formula; symmetry; functional; average volume per atom [Å³/atom]; observed
rhombohedral LAO; R-3c; SevenNet-0 (machine-learned potential); 11.1; volume = 11.05 Å³/atom (diffraction)
HfZrSe4; C2/m; LDA; 23.6; -
SnGeSe4; I-4; PBEsol; 28.5; -
ScInN2; C2/m; r²SCAN; 12.0; -
B2 NiMn; Pm-3m; SevenNet-0 (machine-learned potential); 12.4; volume = 13.23 Å³/atom (diffraction)
TiNbN2; P4/mmm; PET-OMAD-S (machine-learned potential); 10.0; -
Ga3AlO6; R3; PBEsol; 9.4; -
Ta6SnSi; Pm-3; r²SCAN; 17.6; -
wurtzite InN; P63mc; PBE+D3; 16.2; volume = 15.39 Å³/atom (diffraction)
MoReS4; Cc; r2SCAN+D3(BJ); 17.7; -
C40 niobium disilicide; -; PET-MAD-S 1.6 (machine-learned potential); 14.5; volume = 14.60 Å³/atom (diffraction)
Ta3Nb2; C2/m; LDA; 17.1; -
Ga6TeSe5; Cm; PBE+D3(BJ); 25.5; -
TaWS2Te2; Cm; r2SCAN+D3(BJ); 22.0; -
FeRu3; Pm-3m; PBEsol; 12.7; -
Na4BrCl3; Pm-3m; PBEsol; 23.2; -
Ba4Zr3TiO12; Im-3m; PBEsol; 14.1; -
BiScTe3; Cm; PET-MAD-S 1.6+D3(BJ) (machine-learned potential); 31.9; -
ZrMoN2; P-6m2; PET-OMAD-S (machine-learned potential); 10.8; -
Ni2GeSi; Pmm2; MACE-MPA-0 (machine-learned potential); 12.4; -
ZrTi3O8; Cmmm; r2SCAN+rVV10; 10.9; -
potassium niobium oxide; R-3; SevenNet-0+D3(BJ) (machine-learned potential); 15.4; KNbO3 (P4mm): volume = 12.98 Å³/atom (diffraction)
Ga2Al2P3As; Amm2; PET-OMAD-S (machine-learned potential); 20.9; -
Hf5ZrN8; I-4; PBEsol; 15.2; -
magnesium silicon phosphide; Pna2_1; PET-OMAD-S (machine-learned potential); 20.9; MgSiP2 (I-42d): volume = 20.65 Å³/atom (diffraction)
rock-salt germanium monosulfide; -; PBE; 20.1; GeS (Pnma): volume = 20.48 Å³/atom (diffraction)
Cd3Zn2SeTe4; F222; SevenNet-0 (machine-learned potential); 32.2; -
RuV2WO10; Pmn2_1; r²SCAN; 15.4; -
Sn2SiGeO8; Imm2; rigid-ion Morse (force field); 10.4; -
Li4NCl; R-3m; revPBE; 13.7; -
PdNiAgIn2; P3m1; PBEsol; 17.6; -
HfSnS2Se2; Pm; SevenNet-0+D3(BJ) (machine-learned potential); 23.0; -